Relaxed structures from a DFT study of ZnO (P63mc) with V on 2.78% of the Zn sites (1.2×10²¹ cm⁻³); periodic array of neutral dopants, at the undoped r2SCAN lattice

They can include metastable forms, forms that only their symmetry keeps from distorting, and reference structures, such as a clean host or a free molecule. Many lattices were held, and may come from another functional.

A doped cell (36 O, 1 V and 35 Zn atoms, net moment 2.1 μB), relaxed in r2SCAN on the undoped crystal's lattice:
72
Lattice="9.7064 0 0 4.8532 8.406 0 0 0 10.4233" pbc="T T T"
Zn 6.449 1.89 0.011
Zn 9.733 1.892 0.014
Zn 4.861 4.636 0.014
Zn 11.318 4.637 0.012
Zn 8.089 4.67 0.011
Zn 6.504 7.482 0.012
Zn 9.674 7.48 0.013
O 12.943 7.471 1.893
O 3.236 1.868 1.966
O 6.475 1.862 1.977
O 9.702 1.861 1.979
O 4.851 4.676 1.98
O 8.088 4.669 1.981
O 11.327 4.675 1.978
O 6.465 7.471 1.978
O 9.714 7.47 1.979
Zn 1.625 0.937 2.612
Zn 4.847 0.937 2.61
Zn 8.088 0.949 2.63
Zn 3.235 3.728 2.612
Zn 6.472 3.735 2.614
Zn 9.705 3.736 2.613
Zn 4.868 6.53 2.631
Zn 8.089 6.537 2.614
Zn 11.312 6.529 2.631
O 1.618 0.933 4.584
O 4.855 0.933 4.584
O 8.089 0.919 4.591
O 3.235 3.737 4.585
O 6.47 3.734 4.587
O 9.708 3.735 4.585
O 4.842 6.545 4.592
O 8.089 6.539 4.586
O 11.338 6.545 4.592
Zn 3.236 1.868 5.208
Zn 6.468 1.868 5.21
Zn 9.711 1.868 5.207
Zn 4.852 4.666 5.207
Zn 8.089 4.669 5.205
Zn 11.325 4.666 5.21
Zn 6.474 7.475 5.21
Zn 9.705 7.475 5.207
Zn 12.943 7.472 5.253
O 3.236 1.867 7.188
O 6.473 1.867 7.194
O 9.707 1.867 7.192
O 4.853 4.67 7.193
O 8.089 4.669 7.185
O 11.325 4.67 7.194
O 6.471 7.472 7.194
O 9.708 7.472 7.193
O 12.943 7.471 7.248
Zn 1.622 0.937 7.808
Zn 4.85 0.936 7.809
Zn 8.091 0.957 7.79
Zn 3.236 3.731 7.808
Zn 6.475 3.738 7.802
Zn 9.703 3.737 7.803
Zn 4.876 6.525 7.791
Zn 8.09 6.533 7.802
Zn 11.304 6.526 7.79
O 1.611 0.929 9.792
O 4.862 0.928 9.793
O 8.091 0.892 9.819
O 3.237 3.744 9.792
O 6.476 3.738 9.789
O 9.703 3.738 9.789
O 8.089 6.533 9.788
O 4.818 6.557 9.82
O 11.361 6.559 9.819
Zn 3.237 1.867 10.413
V 12.943 7.472 10.387
